DFT results

HfZr4CN4 (C2/m) was studied in PBE, where its DOS within ~0.4 eV of E_F equals 0.277 states/eV per atom.

Within PBEsol, a tetragonal sodium tetrahydroborate(0 0 1) slab (P4_2/nmc, No. 137) (5.8 Å thick layer) is found to have a computed minimum direct band gap of 5.811 eV.

In2AlGa2As5 (P1, No. 1) was studied in PBEsol, where its directionally averaged hole effective mass (harmonic mean) equals 0.067 m0 and its In2Ga3As5–In2Al3As5 mixing energy (C2 endmembers as reference) equals 1.217 meV per atom.

The neutral V(Se) defect (next to 3 Mg and 1 Zn) in MgZnSe2 (R3m, No. 160) (28-site supercell) was studied in r²SCAN, where its computed largest energy gap near the Fermi level equals 2.148 eV and its computed energy gap between occupied and unoccupied states equals 2.148 eV.

Within r²SCAN, the Mg(Ag) defect in AgCuIn4 (I422, No. 97) (1/4 substitution) is found to have a DOS within ~0.4 eV of E_F of 0.376 states/eV per atom.

a Ti2PtNiSi2(0 1 0) slab (P2_1/m, No. 11) (7.4 Å thick layer) was studied in PBE, where its work function equals 4.5 eV.

The neutral V(Sr) defect in strontium pernitride (SrN2) (I4/mmm, No. 139) (supercell size: 24 atoms, chemical potential limit: N-rich) was studied in r²SCAN, where its formation energy E_f equals 1.0 eV.

K2BiSbO6 (R3, No. 146) was studied in PBE, where its shear sound speed (polycrystalline) equals 2.327 km/s and its Θ_D (elastic) equals 300.7 K.

SbAsTa2O8 (P1, No. 1) was studied in MS2, where its computed VBM–CBM gap equals 2.4 eV.

Within PBEsol, the neutral V(Si) defect (next to 2 Ni and 2 Si) in Hf2TiNiSi8 (Pm, No. 6) (relative to the pure elements, supercell of 24 atoms) is found to have a formation energy E_f of 1.0 eV.

Within r²SCAN, HfNb2Zr3C3N3 (P31m, No. 157) is found to have a computed VBM–CBM gap of 0.0 eV.

An ultrathin sheet of HfSnSe3Te (Cm, No. 8) (1 ML) was studied in LDA (remark: doubtful: it includes the strain energy of another functional's geometry), where its ΔH_f equals -0.6 eV/atom.

A (10-11) slab of gray antimony (Sb) (18.0 Å thick layer) was studied in PET-OMAD-S (machine-learned potential), where its specific surface energy equals 0.4 J m⁻².

Sc4AlN5 (C2/m, No. 12) was studied in PBEsol (remark: doubtful: it includes the strain energy of another functional's geometry), where its ΔH_f equals -1.9 eV/atom.

Within HSE06@PBE, a GeSiO4(0 1 0) slab (Cmmm, No. 65) (12.3 Å thick layer) is found to have an EA of 4.9 eV.

A (110) slab of MgPd (t ≈ 9 Å, outermost Mg atoms replaced with In) was studied in LDA (remark: doubtful), where its DOS within ~0.2 eV of E_F equals 0.455 states/eV per atom.

Within PBEsol, CuSn4 (Ccce, No. 68) is found to have a DOS within ~0.2 eV of E_F of 0.431 states/eV per atom, a Voigt–Reuss–Hill shear modulus of 17.63 GPa, an isotropic Young's modulus in the Voigt–Reuss–Hill (VRH) scheme of 48.29 GPa, a Poisson's ratio from the Hill-averaged bulk and shear moduli of 0.369, a longitudinal wave velocity of the polycrystalline aggregate of 3.332 km/s and a shear sound speed (polycrystalline) of 1.517 km/s.

A neutral O vacancy (next to 1 Ge and 1 Ta) in NaGeTaO5 (C2/c) (32-atom cell, from the pure elements) was studied in SevenNet-0 (machine-learned potential), where its formation energy E_f equals 3.7 eV.

Within PBEsol, a (0 1 0) slab of lautite (CuAsS) (5.6 Å thick layer) is found to have a mean NN distance of 2.198 Å, a geometric slab thickness excluding atomic radii of 4.060 Å and a closest atom–atom distance of 2.149 Å.

Within WC, the Si(Be) defect (6-fold site) in Be5Au (F-43m, No. 216) (doped with 2.5% silicon) is found to have a DOS within ~0.4 eV of E_F of 0.163 states/eV per atom.

F substituting for N (next to 6 Mo) in VMo3N4 (P-3m1) (under -1% of biaxial strain in the (0001) plane, 6.25% F) was studied in PBEsol, where its DOS within ~0.4 eV of E_F equals 0.455 states/eV per atom.

The neutral P(Zn) defect in zinc tin diphosphide (ZnSnP2) (P-4m2, No. 115) (relative to the pure elements, supercell of 32 atoms) was studied in PBEsol+D3(BJ) (remark: doubtful: it includes the strain energy of another functional's geometry), where its formation energy E_f equals 2.8 eV.

Within PBEsol, the neutral Al(i) defect in Al4GeO8 (C2/m, No. 12) (26-site supercell) is found to have a computed largest energy gap near the Fermi level of 2.242 eV and a computed energy gap between occupied and unoccupied states of 0.185 eV.

Cu3SbSe4 (I-42m) was studied in r²SCAN, where its ΔH_f equals -0.2 eV/atom. In the lab, it shows a formation enthalpy of -178.6 kJ/mol (powder, 298 K, EMF).

Within r²SCAN, a (10-10) slab of RuAl2 (slab thickness ca. 15 Å, Miller indices {211} in the underlying cubic lattice, Ge substitution at the outermost Al positions) is found to have a DOS within ~0.2 eV of E_F of 0.562 states/eV per atom.

A (100) film of PdSn (about 9 Å thick, with Si for the outermost Sn) was studied in PBE, where its DOS within ~0.2 eV of E_F equals 0.462 states/eV per atom.

Within r²SCAN, the neutral V(Si) defect (next to 1 Ge, 4 Si and 5 W) in W3GeSi5 (Fmm2, No. 42) (27-site supercell) is found to have an avg. 1NN radial relaxation around the defect (+ outward, − inward) of -0.004 Å and a greatest distance moved by any host atom of 0.129 Å.

GaAl2B2N5 (R3m, No. 160) was studied in PBEsol, where its cell parameter a equals 2.916 Å and its c equals 35.89 Å.

platinum digermanide (PtGe2) (Pnnm, No. 58) was studied in PBEsol, where its DOS within ~0.2 eV of E_F equals 0.372 states/eV per atom.

Within LDA, W2MoSi6 (C222, No. 21) (remark: doubtful: it includes the strain energy of another functional's geometry) is found to have a ΔH_f of -0.4 eV/atom.

a CuAl2-type iron digermanide(1 0 1) slab (9.4 Å thick layer) was studied in PBE (remark: not the ground state), where its work function equals 4.2 eV.

a Ni2AgSn(1 1 0) slab (Fm-3m, No. 225) (8.6 Å thick layer) was studied in PET-OMAD-S (machine-learned potential), where its specific surface energy equals 1.2 J m⁻².